Calculated properties

Hg6S3Se2Te (P3m1) by GGA-PBE (remark: doubtful) → volume 29.9 Å³/atom
SiGe (P1), at 10 GPa by Tersoff (force field) (remark: doubtful: it relaxed to a cell whose proportions differ from the given one's by over 8%; without LO-TO splitting) → highest zone-center phonon 548 cm-1 [expt.: Si0.5Ge0.5 (diamond-type random alloy, Fd-3m): highest zone-centre phonon = 490 cm⁻¹ (film, 300 K, Raman scattering)]
Mo2 S3 Se5 W2 (No. 8), biaxial ε_∥ = -1%, (100) plane by r2SCAN+D3(BJ) → hole mass (harmonic mean over directions) 0.875 m_e, energy relative to the unstrained cell 3.335 meV/atom, mean in-plane stress, positive in tension -2.656 GPa
Cl3 In4 N3 (No. 8), biaxial ε_∥ = +1%, (001) plane by GGA-PBEsol → lattice constant a 14.54 Å, lattice constant b 3.820 Å, lattice constant c 7.727 Å, density 4.862 g/cm³, mean distance to the nearest neighbour 2.221 Å, shortest distance from Cl to its first shell of neighbours 2.433 Å
Ba2 O6 Pb1 Sn1 (No. 123) by GGA-PBE (remark: doubtful) → density of states within about 0.2 eV of the Fermi level 0.046 states/eV per atom
HfZrO4 (P-4m2), +1% uniaxial strain along [001] by GGA-PBE → energy relative to the unstrained cell 0.729 meV/atom, uniaxial stress, positive in tension 2.385 GPa
Mo2 Se3 Te1 (No. 156), biaxial ε_∥ = +1.2%, (0001) plane by SevenNet-0+D3(BJ) (machine-learned potential) → energy relative to the unstrained cell 3.639 meV/atom, mean in-plane stress, positive in tension 2.250 GPa
Al1 Mn1 Y1 (No. 129) by GGA-PBEsol → volume 19.7 Å³/atom
altaite (PbTe) by GW (G0W0 from PBE) → calculated band gap 1.13 eV [expt.: band gap = 0.3 eV (rock-salt)]
Cd1 Ge2 Mg1 P4 (No. 82), biaxial ε_∥ = -1.2%, (001) plane by vdW-DF → electron effective mass 0.15 m_e
S1 Se1 Sn1, two-dimensional crystal, in-plane strain: +3%, biaxial by PBE+D3 (remark: doubtful) → ionization potential 6.41 eV
Al2 Cu1 Rh1 (No. 123) by GGA-PBEsol → density 7.003 g/cm³, mean distance to the nearest neighbour 2.570 Å, lattice constant a 4.207 Å, lattice constant c 2.953 Å, mean distance from the Cu site to its 8 nearest neighbours 2.570 Å